DFT results

GFN1-xTB (tight binding) gives a sheet of Mo3S4Se2 (+1% biaxial strain in its plane) (remark: without LO-TO splitting) a highest optical phonon frequency at Γ of 384 cm⁻¹. MACE-MPA-0 (machine-learned potential) predicts that TiWO5 in Amm2 (remark: without LO-TO splitting) has a highest optical phonon frequency at Γ of 799 cm⁻¹. DFT (LDA) predicts that a two-dimensional (2D) nanosheet of AlBAs2 (remark: without LO-TO splitting) has a highest optical phonon frequency at Γ of 779 cm⁻¹. DFT-PBEsol predicts that Na2ZnSe2 in Ibam (remark: without LO-TO splitting) has a highest optical phonon frequency at Γ of 234 cm⁻¹. DFT-PBEsol predicts that NbAs in I4_1md (remark: doubtful: the k-mesh, or the interpolation on it, may be too coarse; without LO-TO splitting) has a highest optical phonon frequency at Γ of 266 cm⁻¹. In the lab, NbAs (I41md) shows a highest zone-centre phonon of 275 cm⁻¹ (body-centred tetragonal, non-centrosymmetric (C4v), single crystal, 300 K, Raman spectroscopy). DFT-PBEsol predicts that CoNiAl in F-43m (remark: without LO-TO splitting) has a highest optical phonon frequency at Γ of 327 cm⁻¹. DFT (LDA) predicts that Al2PSb in R3m (ε_biax = -1% in the (0001) plane) (remark: without LO-TO splitting) has a highest optical phonon frequency at Γ of 424 cm⁻¹. DFT-PBE predicts that VN in Fm-3m (remark: without LO-TO splitting) has a highest optical phonon frequency at Γ of 361 cm⁻¹.